First-principles data

We ran r²SCAN+SOC on Zr8AlIn [P4/m] and found that its mean atomic volume is 22.2 Å^3/atom. Experimentally, ZrO2 (P42/nmc) at ambient pressure has a volume of 11.16 Å³/atom (diffraction). We ran PBEsol on zirconia [P42/nmc] (at 10 GPa) and found that its mean atomic volume is 10.6 Å^3/atom. When Zn2SnSe2S2 [C2] is calculated with LDA, the mean atomic volume is 22.5 Å^3/atom. When Cd2SPo [I-42d] is calculated with rVV10, the mean atomic volume is 32.3 Å^3/atom. When MoSi5C6 [P3m1] is calculated with r²SCAN+SOC, the mean atomic volume is 10.8 Å^3/atom. We ran PBEsol on SnGeSi6 [R3m] and found that its mean atomic volume is 21.9 Å^3/atom. When BaIrSiO6 [P312] (+2% uniaxial deformation along [11-20]) is calculated with HSE06, the mean atomic volume is 13.8 Å^3/atom. When Hf3TiIn [Imm2] is calculated with MACE-MPA-0 (machine-learned potential), the mean atomic volume is 21.2 Å^3/atom. When LaZr2Zn [P4/mmm] is calculated with MS-PBEl, the mean atomic volume is 23.0 Å^3/atom. When unstrained AgAlO2 (P63/mmc) is measured, the volume is 11.09 Å³/atom (diffraction). We ran r2SCAN on AgAlO2 [P63/mmc] (+2% uniaxial strain along [0001]) and found that its mean atomic volume is 11.2 Å^3/atom. We ran PBEsol on Pt5Au [P4/mmm] ((001) plane strained biaxially by -1.2%) and found that its mean atomic volume is 15.3 Å^3/atom. Experiment gives Li3Sb (P63/mmc) a volume of 19.88 Å³/atom (diffraction). When α-lithium antimonide is calculated with PET-OMAD-S (machine-learned potential), the mean atomic volume is 19.2 Å^3/atom. We ran r²SCAN+D3(BJ)-ATM on Zn4SeS2Te [Cm] and found that its mean atomic volume is 22.2 Å^3/atom. When Ti2ZnSn [P4/mmm] is calculated with LDA, the mean atomic volume is 16.3 Å^3/atom. We ran PBEsol on PtZn2Ge [P63/mmc] and found that its mean atomic volume is 15.7 Å^3/atom. When Hf2TiS6 [P-3m1] is calculated with r²SCAN+D3(BJ), the mean atomic volume is 21.3 Å^3/atom.